Calculated properties

We ran PET-MAD-S 1.6 (machine-learned potential) on ScAgGa (space group P-6m2) (-0.75% uniaxial strain along [1-100]) and found that its atomic volume is 18.3 Å³ per atom.

When Y2Pt2Sn (space group Immm, #71) is calculated with HSE12s, the atomic volume is 21.8 Å³ per atom.

When Ba2MgCdGa6 (space group C222, #21) is calculated with PET-OMAD-S (machine-learned potential), the atomic volume is 23.0 Å³ per atom.

We ran N12 on EuFeGe3 (space group I4mm, #107) and found that its atomic volume is 17.6 Å³ per atom.

We ran DFT (PBEsol) on Sc2Co3Ga (space group R-3m, #166) and found that its atomic volume is 13.6 Å³ per atom.

We ran rVV10 on ZrTaSnSe6 (space group P3m1, #156) and found that its atomic volume is 25.3 Å³ per atom.

We ran HSEsol on B20 nickel monosilicide (space group P213, #198) (uniaxial strain ∥ [111]: +2.4%) and found that its atomic volume is 11.0 Å³ per atom. In experiments on unstrained NiSi (Pnma), the volume is 12.15 Å³/atom (diffraction).

When LaRuIrGa2 (space group I-4m2, #119) is calculated with SOGGA, the atomic volume is 18.2 Å³ per atom.

When YAgSe2 (space group P-421m, #113) is calculated with DFT (r2SCAN), the atomic volume is 24.6 Å³ per atom.

We ran optB86b-vdW on Al3BP3As (space group Pmm2, #25) (ε_biax = +0.75% in the (001) plane) and found that its atomic volume is 18.9 Å³ per atom.

When ordered Mg0.75Zn0.25O (space group Pm-3m, #221) (P = 20 GPa) is calculated with DFT (r2SCAN), the atomic volume is 8.5 Å³ per atom.

When Ti4InSiC2 (space group P-6m2) is calculated with PET-OMat-S (machine-learned potential), the atomic volume is 14.1 Å³ per atom.

When BaMgOPo (space group P63mc) is calculated with DFT (r2SCAN), the atomic volume is 28.6 Å³ per atom.

We ran DFT (PBEsol) on Y3AgZn3Si2 (space group P-62m, #189) and found that its atomic volume is 18.8 Å³ per atom.

We ran SevenNet-0 (machine-learned potential) on Zn7STe6 (space group R-3m, #166) and found that its atomic volume is 22.9 Å³ per atom.

When full-Heusler CrCo2Al (ε_biax = +2% in the (001) plane) is calculated with PET-OMat-S (machine-learned potential), the atomic volume is 11.8 Å³ per atom.

When ordered Hg0.2Mg0.8S (space group I-4m2, #119) is calculated with rev-vdW-DF2, the atomic volume is 24.1 Å³ per atom.

When Rh2Sn3Pb (space group Fmm2, #42) (P = 3 GPa) is calculated with PET-MAD-S 1.6 (machine-learned potential), the atomic volume is 19.8 Å³ per atom.

When RbMgH2F (space group P4/mmm, #123) (uniaxial strain ∥ [110]: +2.25%) is calculated with DFT (LDA), the atomic volume is 12.9 Å³ per atom.

We ran optB88-vdW on MgCd3S3Se (space group P3m1, #156) and found that its atomic volume is 26.3 Å³ per atom.

We ran DFT (r2SCAN) on AlB2P2As (space group Imm2, #44) (P = 2.5 GPa) and found that its atomic volume is 14.7 Å³ per atom.

We ran PBEsol+D3(BJ) on dimagnesium silicate (Mg2SiO4) (space group Fd-3m, #227) (uniaxial strain ∥ [111]: -1.5%) and found that its atomic volume is 9.2 Å³ per atom. Experiment gives unstrained Mg2SiO4 (Fd-3m) a volume of 9.36 Å³/atom (diffraction).

When WRe2S2Se4 (space group Cm, #8) is calculated with r²SCAN+D3(BJ), the atomic volume is 19.7 Å³ per atom.

We ran r²SCAN+D4 on In7P6Sb (space group R3m, #160) and found that its atomic volume is 26.7 Å³ per atom.

We ran hybrid DFT (HSE06) on Al3NP2 (space group P3m1, #156) (P = 10 GPa) and found that its atomic volume is 15.5 Å³ per atom.

We ran r²SCAN+D3(BJ) on Sr2Ca4TeSe5 (space group C2, #5) and found that its atomic volume is 28.2 Å³ per atom.

When Li3ClBr2 (space group Imm2, #44) is calculated with DFT (LDA), the atomic volume is 21.8 Å³ per atom.

When Pb4CGe3 (space group P-4m2) (-1.5% biaxial strain in the (001) plane) is calculated with HSEsol, the atomic volume is 26.8 Å³ per atom.

We ran DFT (r2SCAN) on Na2LiTaS4 (space group P-42m, #111) and found that its atomic volume is 36.1 Å³ per atom.

We ran DFT (r2SCAN) on Rb4CdP2 (space group R-3m) and found that its atomic volume is 40.6 Å³ per atom.

We ran DFT (PBEsol) on ordered CaS0.25Se0.75 (space group Cmmm, #65) and found that its atomic volume is 24.5 Å³ per atom.

We ran DFT (PBEsol) on La3C (space group R-3m, #166) and found that its atomic volume is 27.5 Å³ per atom.